Calculated properties

ZnAg<sub>2</sub>BaSi (Imm2, no. 44) was studied in hybrid DFT (HSE06), where its calculated band gap equals 0.00 eV. Within DFT (r2SCAN), Ca<sub>4</sub>TeSF<sub>4</sub> (Cmmm, no. 65) is found to have a volume of 18.2 Å³/atom. C<sub>7</sub>H<sub>4</sub>BrNO (P2<sub>1</sub>, no. 4) was studied in HSE06+D3, where its volume equals 12.0 Å³/atom. When C7H4BrNO (P21) is measured, the volume is 11.71 Å³/atom (100 K, diffraction). PdIn (Pm-3m) (-1.5% biaxial strain in the (111) plane) was studied in DFT (r2SCAN), where its density of states within about 0.2 eV of the Fermi level equals 0.308 states/eV per atom, its mean Fermi velocity equals 11.24 10⁵ m/s, its energy relative to the unstrained cell equals 5.155 meV/atom and its mean in-plane stress, positive in tension equals -3.529 GPa. TiRuBi<sub>2</sub>O<sub>6</sub> (C2/m, no. 12) (at 4 GPa) was studied in DFT (PBEsol), where its density of states within about 0.2 eV of the Fermi level equals 0.374 states/eV per atom. Within DFT (PBEsol), V<sub>2</sub>NbO<sub>6</sub> (P4<sub>2</sub>/mnm, no. 136) (on the lattice of NbMo2O6) is found to have a net magnetic moment of 0.32 μB/atom. Within rVV10, C<sub>10</sub>H<sub>6</sub>B<sub>2</sub>F<sub>4</sub>N<sub>4</sub> (C2/m, no. 12) (at 4 GPa) (remark: without LO-TO splitting) is found to have a highest zone-center phonon frequency of 3425 cm-1. WMoZr (Imma, no. 74) was studied in LAK, where its density of states within about 0.2 eV of the Fermi level equals 0.437 states/eV per atom. Within PET-MAD-S 1.6 (machine-learned potential), CGe<sub>13</sub>Si<sub>2</sub> (P3m1, no. 156) (+2% biaxial strain in the (0001) plane, other dimensions held) is found to have an energy relative to the unstrained cell of 9.070 meV/atom and a mean in-plane stress, positive in tension of 3.265 GPa. Within DFT (r2SCAN), GaAlY<sub>2</sub>ScN<sub>5</sub> (Cm, no. 8) is found to have a mean electron effective mass of 1.01 m_e. Cu<sub>7</sub>Co<sub>3</sub> (Cm, no. 8) was studied in SevenNet-l3i5 (machine-learned potential), where its bulk modulus equals 197 GPa. Al<sub>4</sub>Ga<sub>2</sub>Sb<sub>3</sub>As<sub>3</sub> (Cm, no. 8) was studied in hybrid DFT (HSE06), where its calculated smallest direct gap equals 0.853 eV.